Simulation summary

Task: estimate the PET-OMat-S (machine-learned potential) result for ordered PtGe0.5Si0.5 in Pmc2_1.
Answer: volume per atom 16.1 Å³ per atom

Q: What does PBE+D3(BJ) give for MnFeSeTe in Pmm2?
A: The volume per atom is 19.2 Å³ per atom.

Task: estimate the MACE-MPA-0 (machine-learned potential) result for TiNbSi4 in F222.
Answer: volume per atom 14.5 Å³ per atom

Q: What does GGA-PBEsol give for Nb4C3 in R3m?
A: The volume per atom is 12.2 Å³ per atom.

Q: What does MEAM (force field) give for BC8 silicon?
A: The volume per atom is 17.7 Å³ per atom.
Experiment gives Si (Ia-3) a volume of 18.26 Å³/atom (diffraction).

Q: What does rev-vdW-DF2 give for BN in P-6m2?
A: The volume per atom is 8.8 Å³ per atom.
In the lab, BN (F-43m) shows a volume of 5.91 Å³/atom (diffraction).

Q: What does Stillinger-Weber (force field) give for ordered CdTe0.5Se0.5 in Cm?
A: The volume per atom is 30.7 Å³ per atom.

Q: What does DFT-LDA give for Al4As3P in P-43m?
A: The volume per atom is 21.8 Å³ per atom.

Q: What does GGA-PBEsol give for ordered AgAsS1.5Te1.5 in Cm?
A: The volume per atom is 24.5 Å³ per atom.

Task: estimate the PET-OMat-S+D3(BJ) (machine-learned potential) result for ordered Hg0.6Zn0.4Se0.2Te0.8 in Cm.
Answer: volume per atom 31.0 Å³ per atom

Q: What does GGA-PBEsol give for Sn3Ge2Si in P3m1?
A: The volume per atom is 28.1 Å³ per atom.

Task: estimate the GGA-PBEsol result for WTiIr2O8 in Immm.
Answer: volume per atom 10.7 Å³ per atom

Q: What does GGA-PBE give for ordered MgSn0.5Si0.5N2 in Pm?
A: The volume per atom is 12.7 Å³ per atom.

Q: What does GGA-PBE give for ordered Si0.625Ge0.375 in P-43m?
A: The volume per atom is 21.5 Å³ per atom.

Q: What does SevenNet-l3i5 (machine-learned potential) give for Pd2LiBi in Fm-3m?
A: The volume per atom is 17.7 Å³ per atom.

Task: estimate the GGA-PBEsol result for calcium sulfate in F-43m.
Answer: volume per atom 25.2 Å³ per atom
Experimentally, CaSO4 (Cmcm) has a volume of 12.73 Å³/atom (diffraction).